{"compound": "ordered ZnS0.75Te0.25", "space_group": "Cm", "system": "(001) biaxial strain, ε = -2%", "method": "HSE06@PBE", "calculated band gap [eV]": 1.69}
{"compound": "Sc3NiBC3", "space_group": "Cm", "method": "r²SCAN", "calculated band gap [eV]": 0.00}
{"compound": "WMoS2Se2", "space_group": "P3m1", "system": "-1% biaxial strain in the (0001) plane", "measured": "WMoS2Se2 (alloy, P63/mmc): optical gap = 1.74 eV (nanostructure, UV-Vis absorbance)", "method": "HSE06@PBE", "calculated band gap [eV]": 0.86}
{"compound": "MoSn2S2Se4", "space_group": "P-3m1", "system": "at 4.5 gigapascals", "method": "rev-vdW-DF2", "calculated band gap [eV]": 0.00}
{"compound": "Al3SbAs2", "space_group": "P3m1", "method": "DFT-LDA", "calculated band gap [eV]": 0.55}
{"compound": "KLiTa2O6", "space_group": "R3m", "method": "HSE06@PBE", "calculated band gap [eV]": 4.44}
{"compound": "ordered Ga0.4Al0.6As", "space_group": "R3m", "method": "HSE", "calculated band gap [eV]": 1.90}
{"compound": "CoAgGaSb", "space_group": "Pmn21", "method": "PW91", "calculated band gap [eV]": 0.00}
{"compound": "ordered Mg0.25Zn0.75O", "space_group": "I-42m", "system": "(100) biaxial strain, ε = +1.5%", "measured": "Mg0.25Zn0.75O (alloy, wurtzite, P63mc): band gap = 3.8 eV (film, 300 K, optical absorption)", "method": "PBEsol+U", "calculated band gap [eV]": 1.78}
{"compound": "Sb2S3", "space_group": "P61", "system": "at 2 GPa", "measured": "Sb2S3 (orthorhombic, Pnma) at ambient pressure: band gap = 1.7 eV (300 K)", "method": "PBE0@PBE", "calculated band gap [eV]": 2.12}
{"compound": "ordered Hf0.25Zr0.75Se2", "space_group": "C2/m", "system": "applied [100]–[010] shear of +3.6%", "method": "GGA-PBEsol", "calculated band gap [eV]": 0.00}
{"compound": "HfPtS2Se2", "system": "two-dimensional (2D) nanosheet", "method": "HSE03", "calculated band gap [eV]": 1.03}
{"compound": "KFeSe2", "space_group": "C2/c", "system": "-1% biaxial strain in the (001) plane", "method": "GGA-PBEsol", "calculated band gap [eV]": 0.28}
{"compound": "PtIrSi2", "space_group": "Pm", "method": "GGA-PBEsol", "calculated band gap [eV]": 0.00}
{"compound": "ordered In0.25Ga0.75Se", "space_group": "P3m1", "system": "+2% biaxial strain parallel to (0001), zero out-of-plane strain", "method": "HSE06+D3(BJ)", "calculated band gap [eV]": 1.00}
{"compound": "V2SbAsS6", "space_group": "Cm", "system": "cell parameters taken from V2PAsS6", "method": "PBE+D3(BJ)", "calculated band gap [eV]": 0.00}
{"compound": "MgCd2Se3", "space_group": "P21", "system": "uniaxial [010] strain of +1%", "method": "vdW-DF", "calculated band gap [eV]": 1.44}
{"compound": "YScAlN3", "space_group": "Cmmm", "method": "GGA-PBE", "calculated band gap [eV]": 0.29}
{"compound": "Ti3V2Si3", "space_group": "P63/mcm", "system": "(10-10) biaxial strain, ε = +3%", "method": "revTPSS", "calculated band gap [eV]": 0.00}
{"compound": "Mg5ZnO6", "space_group": "Cm", "method": "GGA-PBEsol", "calculated band gap [eV]": 2.62}
{"compound": "cubic PbTiO3", "space_group": "Pm-3m", "system": "at 5 GPa", "method": "GGA-PBE", "remark": "doubtful: the step to a band edge, which was taken from another method's bands, may not hold here", "calculated band gap [eV]": 1.57}
{"compound": "Pb3NP", "space_group": "Pm-3m", "method": "GGA-PBE", "calculated band gap [eV]": 0.00}
{"compound": "IrCuAl", "space_group": "F-43m", "method": "GGA-PBEsol", "calculated band gap [eV]": 0.00}
{"compound": "SnGeO4", "space_group": "Pmn21", "method": "HSE06@PBE", "calculated band gap [eV]": 2.79}